Simulation summary

Al2Ba2Se9SnSr [P-3m1, trigonal]
functional: MACE-MPA-0 (machine-learned potential)
volume: 27.5 Å³ per atom

GaNiPt4 [Cmmm, orthorhombic], ferromagnetically ordered
functional: TM
remark: doubtful: it includes the strain energy of another functional's geometry
heat of formation: -0.35 eV per atom

BeTe2Zn [P-4m2, tetragonal], ε_biax = +0.75% in the (001) plane
functional: DFT (PBEsol)
E_strain: 0.716 meV/atom
average in-plane stress (tensile positive): 0.604 GPa

Li3PSe4 [Pmn21], -0.8% biaxial strain in the (010) plane
functional: r2SCAN meta-GGA
volume: 23.0 Å³ per atom

AgF2Na [Pmma, orthorhombic]
functional: r2SCAN meta-GGA
average electron effective mass: 0.47 mₑ

Ag2BiGaS4 [I-42m, tetragonal], in the unit cell of Ag2InGaS4
functional: HSE06 hybrid DFT
theoretical minimum direct band gap: 2.136 eV

C2H6Zn [P21/c]
functional: DD-RSH-CAM
theoretical E_g: 7.16 eV

alpha-SnSe [Pnma], -0.75% uniaxial strain along [001]
functional: r2SCANh
theoretical E_g: 1.28 eV
experiment: unstrained SnSe (orthorhombic, Pnma): band gap 0.9 eV

HgTe6Zn5 [P3m1, trigonal]
functional: r2SCAN meta-GGA
directional harmonic mean hole mass ⟨1/m_h*⟩⁻¹: 0.264 mₑ

As3GaIn2 [C2/m, monoclinic]
functional: DFT (PBEsol)
shortest bond length from Ga to its first coordination sphere: 2.731 angstrom
maximum first-shell Ga–neighbour separation r_max: 3.277 angstrom

S6SnTa2 [P1, triclinic], P1-type ordering
functional: HSE06+D3(BJ)
remark: doubtful: it includes the strain energy of another functional's geometry
configurational energy (C2/m ordering taken as zero): 30.47 meV/atom

Mg3S4Se2Zn3 [P3m1, trigonal]
functional: r2SCAN0
volume: 22.0 Å³ per atom

manganese aluminum [Pm-3m, cubic], ε_biax = +1% in the (110) plane
functional: r2SCAN meta-GGA
mean density of states in a window of roughly ±0.2 eV centred on E_F: 0.509 states/eV per atom
⟨v_F⟩: 5.594 10⁵ m/s
spin polarization ratio near the Fermi energy: -40.41 %
highest spin magnetic moment among all atomic sites: 3.367 μB
E_strain: 2.280 meV/atom
average in-plane stress (tensile positive): 2.377 GPa
experiment: unstrained MnAl (τ, P4/mmm): ordered moment 1.94 μB (for Mn)

Co7Pd2Y3 [R-3m, rhombohedral]
functional: DFT (PBEsol)
theoretical density: 8.391 g/cc
mean distance to the closest neighbouring atom: 2.575 angstrom
length of lattice vector a: 4.945 angstrom
c-axis lattice parameter: 25.01 angstrom
avg. NN distance at the Pd site (6 neighbors): 2.578 angstrom

AlCoCu [I4mm, tetragonal], +1.5% strain along [100], no Poisson relaxation
functional: LAK
mean density of states in a window of roughly ±0.2 eV centred on E_F: 0.441 states/eV per atom
⟨v_F⟩: 4.339 10⁵ m/s

AgPd2Zn [P4/mmm, tetragonal], initial space group P4/mmm
functional: RPA@r2SCAN
heat of formation: -0.40 eV per atom

Cl6InNa3 [R-3, rhombohedral]
functional: WC
theoretical minimum direct band gap: 3.456 eV

CeCu2Mg [P63/mmc, hexagonal]
functional: DFT (PBEsol)
length of lattice vector a: 4.555 angstrom
c-axis lattice parameter: 8.290 angstrom
theoretical density: 6.498 g/cc
mean distance to the closest neighbouring atom: 2.716 angstrom
experiment: a = 4.657, c = 8.654 Å (polycrystal, X-ray diffraction)

HfN2Zn [P3m1, trigonal]
functional: HSE06 hybrid DFT
theoretical minimum direct band gap: 3.682 eV
arithmetic mean of the Voigt and Reuss shear moduli: 95.80 GPa
Hill-averaged Young's modulus: 247.7 GPa
elastic stiffness coefficient c11: 381.4 GPa
elastic stiffness coefficient c12: 136.6 GPa
elastic stiffness coefficient c13: 93.04 GPa

Mg3Se3Te4Zn4 [R3m, rhombohedral]
functional: r2SCAN meta-GGA
volume: 27.9 Å³ per atom

Ba2BiKO5 [Immm, orthorhombic]
functional: HSE06 hybrid DFT
theoretical minimum direct band gap: 3.114 eV

2H delafossite copper gallium oxide
functional: MACE-MPA-0 (machine-learned potential)
volume: 11.5 Å³ per atom
experiment: CuGaO2 (R-3m): volume 11.32 Å³/atom (diffraction)

Cd2HgSSe2 [P-3m1, trigonal]
functional: r2SCAN+rVV10
volume: 22.1 Å³ per atom

CaMn7O12 [Im-3, cubic]
functional: PBEsol+DMFT
remark: not the ground state
theoretical E_g: 0.00 eV